When ordered Cd0.5Mg0.25Zn0.25S0.5Se0.5 (space group Fmm2, orthorhombic) is calculated with DFT (PBE), the bulk elastic modulus is 53 GPa.
When SnSi2CGe2 (space group P3m1, trigonal) is calculated with DFT (PBEsol), the bulk elastic modulus is 90 GPa.
We ran DFT (r2SCAN) on ordered Ba0.25Ca0.75FCl (space group I4mm, tetragonal) and found that its bulk elastic modulus is 49 GPa.
When Ti2CN (space group P4/mmm) is calculated with GFN1-xTB (tight binding), the bulk elastic modulus is 257 GPa.
We ran PET-OMat-S (machine-learned potential) on DyLuZn17 (space group R3m, rhombohedral) and found that its bulk elastic modulus is 79 GPa.
When LiAg2Br3 (space group Cmmm, orthorhombic) is calculated with DFT (PBEsol), the bulk elastic modulus is 45 GPa.
We ran PET-OMat-S (machine-learned potential) on CoZn (space group P6/mmm, hexagonal) and found that its bulk elastic modulus is 107 GPa.
When Na5Li (space group P-3m1) is calculated with PET-MAD-S 1.6 (machine-learned potential), the bulk elastic modulus is 9 GPa.
We ran DFT (PBEsol) on Sn5GeC6 (space group P31m, trigonal) and found that its bulk elastic modulus is 142 GPa.
When NaH (space group Fm-3m, cubic) is calculated with PET-MAD-S 1.6 (machine-learned potential), the bulk elastic modulus is 20 GPa. When it is measured, the bulk modulus is 19.4 GPa (powder, high-pressure X-ray diffraction).
We ran PET-OMat-S (machine-learned potential) on Ta3Pb3Se4S2 (space group P321) and found that its bulk elastic modulus is 59 GPa.
When ordered TaAs0.5P0.5 (space group P-6m2, hexagonal) is calculated with PET-MAD-S 1.6 (machine-learned potential), the bulk elastic modulus is 164 GPa.
We ran PET-MAD-S 1.6 (machine-learned potential) on ordered Ga0.5Al0.5Sb (space group Cm, monoclinic) and found that its bulk elastic modulus is 50 GPa.
We ran PBEsol+D3(BJ)-ATM on Ru3Rh (space group Pm-3m) and found that its bulk elastic modulus is 350 GPa.
We ran MACE-MPA-0 (machine-learned potential) on Ta4Nb2C2N (space group P1, triclinic) and found that its bulk elastic modulus is 272 GPa.
We ran PET-OMat-S (machine-learned potential) on YScAlN3 (space group C2/c) and found that its bulk elastic modulus is 180 GPa.
We ran DFT (PBE) on ordered Cs0.5Rb0.5MgCl3 (space group P-6m2, hexagonal) and found that its bulk elastic modulus is 14 GPa.
We ran DFT (PBE) on ordered Ba0.5Sr0.5 (space group Pm-3m, cubic) and found that its bulk elastic modulus is 10 GPa.
When spinel ZnIn2O4 is calculated with MACE-MPA-0 (machine-learned potential), the bulk elastic modulus is 135 GPa.
When YTh3N4 (space group Pm-3m) is calculated with PET-MAD-S 1.6 (machine-learned potential), the bulk elastic modulus is 161 GPa.
When ordered AlP0.6As0.4 (space group Imm2, orthorhombic) is calculated with PET-MAD-S 1.6 (machine-learned potential), the bulk elastic modulus is 74 GPa.
We ran PET-OMat-S+D3(BJ) (machine-learned potential) on ordered In0.75Ga0.25Te0.5Se0.5 (space group Cm, monoclinic) and found that its bulk elastic modulus is 24 GPa.
We ran DFT (PBE) on MgBeO2 (space group Cm, monoclinic) and found that its bulk elastic modulus is 146 GPa.
When RhCo4 (space group Immm, orthorhombic) is calculated with MACE-MPA-0 (machine-learned potential), the bulk elastic modulus is 210 GPa.
We ran DFT (PBEsol) on L12 Pd3Au and found that its bulk elastic modulus is 198 GPa.
When Na3AsSe4 (space group P-421c) is calculated with PET-MAD-S 1.6+D3(BJ) (machine-learned potential), the bulk elastic modulus is 22 GPa.
We ran GFN1-xTB (tight binding) on B4PN3 (space group Pm-3m, cubic) and found that its bulk elastic modulus is 274 GPa.
We ran SevenNet-l3i5 (machine-learned potential) on Sn2Ge4Te3Se3 (space group Cm) and found that its bulk elastic modulus is 31 GPa.
We ran EAM (force field) on Ni and found that its bulk elastic modulus is 181 GPa. In experiments on it, the bulk modulus is 180 GPa (fcc).
When In6Te2SeS3 (space group Cm, monoclinic) is calculated with PET-MAD-S 1.6+D3(BJ) (machine-learned potential), the bulk elastic modulus is 29 GPa.
We ran PET-OMat-S (machine-learned potential) on FeCoNi (space group Imm2, orthorhombic) and found that its bulk elastic modulus is 169 GPa. In the lab, FeCoNi (alloy, Fm-3m) shows a bulk modulus of 177 GPa (from single-crystal sound velocities).
We ran MACE-MPA-0 (machine-learned potential) on ordered Mg0.5Zn0.5Bi2O6 (space group Pm, monoclinic) and found that its bulk elastic modulus is 81 GPa.